First-principles data

pyrite-type RuS2 (Pa-3)
functional: B3LYP
lattice constant a: 5.708 Å
measured: a = 5.609 Å

tetragonal U₃Si
functional: HSEsol
lattice constant a: 5.983 Å
lattice constant c: 8.413 Å
measured: a = 6.033, c = 8.69 Å (D0c)

tetragonal AgAlTe₂ (I4̄2d)
functional: LAK
lattice constant a: 6.528 Å
lattice constant c: 12.220 Å
measured: a = 6.309, c = 11.85 Å (chalcopyrite, 298 K)

NaCl-type CeN
functional: revPBE
lattice constant a: 5.081 Å
measured: a = 5.01 Å (NaCl type, structure type probable)

double perovskite Ba₂MgWO₆ (Fm3̄m)
functional: rVV10
lattice constant a: 8.187 Å
measured: a = 8.099 Å (powder X-ray diffraction)

inverse spinel MgFe₂O₄ (Imma)
functional: optB88-vdW
lattice constant a: 5.889 Å
lattice constant b: 5.977 Å
lattice constant c: 8.304 Å

marcasite-type OsP₂
functional: LAK
lattice constant a: 5.110 Å
lattice constant b: 5.933 Å
lattice constant c: 2.969 Å
measured: a = 5.101, b = 5.902, c = 2.918 Å (diffraction, on the paper's own axes)

tetragonal BaTiO3 (P4mm)
functional: vdW-DF-cx
lattice constant a: 3.966 Å
lattice constant c: 4.043 Å
measured: a = 4, c = 4.03 Å (tetragonal perovskite (E2_1))